DFT (r2SCAN) run on (010) monoclinic CdSbO2Cl surface (P21/m, no. 11), t_film = 10.0 Å finished: EA = 3.1 eV
DFT (LDA) run on (100) orthorhombic BeZn4Se3Te2 surface (Imm2, no. 44), t_film = 6.1 Å finished: EA = 4.1 eV
DFT (r2SCAN) run on Hg3SeTe2 (Imm2), (010) surface, 6.8 Å film finished: EA = 4.2 eV
r2SCAN-L run on (001) tetragonal NaAg2Cl3 surface (I4/mmm, no. 139), t_film = 16.4 Å finished: EA = 4.0 eV
DFT (r2SCAN) run on monoclinic yttrium disulfide (YS2) (C2/m, no. 12), (010)-oriented surface, t_film = 6.4 Å finished: EA = 2.9 eV
DFT (r2SCAN) run on TiSn4S5Se5, neutral Se monovacancy (site 4 of 5) in a sheet, calculated in a cell of 30 atoms finished: EA = 5.6 eV
r2SCAN+rVV10 run on (11-20) trigonal CsInVCl6 surface (P312, no. 149), t_film = 6.5 Å (remark: not the ground state) finished: EA = 3.7 eV
DFT (r2SCAN) run on (010) orthorhombic CsCNSe surface (Pnma, no. 62), t_film = 9.5 Å finished: EA = 1.0 eV
HSE06@PBE run on InAlSb2 (R3m), (11-20) surface, 9.0 Å film finished: EA = 3.7 eV
WC run on low cristobalite (silica), (101)-oriented surface, t_film = 12.3 Å finished: EA = 2.2 eV [observed: SiO2 (amorphous): electron affinity 0.9 eV (300 K, approximate)]
HSEsol run on SnGeBi4Te8 (P2/m), sheet, 1 layer finished: EA = 4.2 eV
PBE0@PBE run on (010) monoclinic ordered Hf0.5Zr0.5O2 surface (Pc, no. 7), t_film = 15.1 Å finished: EA = 2.6 eV
DFT (PBEsol) run on TlTaSe3 (Pnma), (001) surface, 22.1 Å film finished: EA = 4.9 eV
r2SCAN+rVV10 run on monoclinic Bi2OS2 (C2/m, no. 12), 2D form, 2L finished: EA = 3.5 eV
PBEsol+D3(BJ) run on (101) alpha-copper(I) tetrabromoaluminate surface, t_film = 5.0 Å finished: EA = 2.8 eV
mTASK run on Re2STe3 (P-1), sheet, 2 layers finished: EA = 3.5 eV
DFT (r2SCAN) run on Sc2MoO6 (P42/mnm), (001) surface, 18.5 Å film finished: EA = 2.5 eV
DFT (LDA) run on GeS (P3m1), sheet, 3 layers (remark: doubtful) finished: EA = 5.7 eV [observed: GeS (Pnma): electron affinity 4.11 eV (photoemission ionisation energy minus band gap)]
hybrid DFT (HSE06) run on (010) monoclinic FeAs4 surface (C2/m, no. 12), t_film = 11.2 Å finished: EA = 4.7 eV
rev-vdW-DF2 run on Hf3Zr2S9Te (Cm), sheet, 2 layers (remark: doubtful) finished: EA = 5.3 eV
vdW-DF3-opt2 run on (100) tetragonal ordered In0.4Ga0.6P surface (I-4m2, no. 119), t_film = 4.0 Å finished: EA = 4.0 eV
DFT (r2SCAN) run on Sr2Zr3O8 (C2/m), (110) surface, 16.9 Å film finished: EA = 1.5 eV
DFT (r2SCAN) run on (001) orthorhombic BaSn2O3 surface (Imma, no. 74), t_film = 15.4 Å finished: EA = 3.2 eV
r2SCAN+D3(BJ) run on (010) orthorhombic BaSnS3 surface (Pnma, no. 62), t_film = 3.9 Å finished: EA = 3.6 eV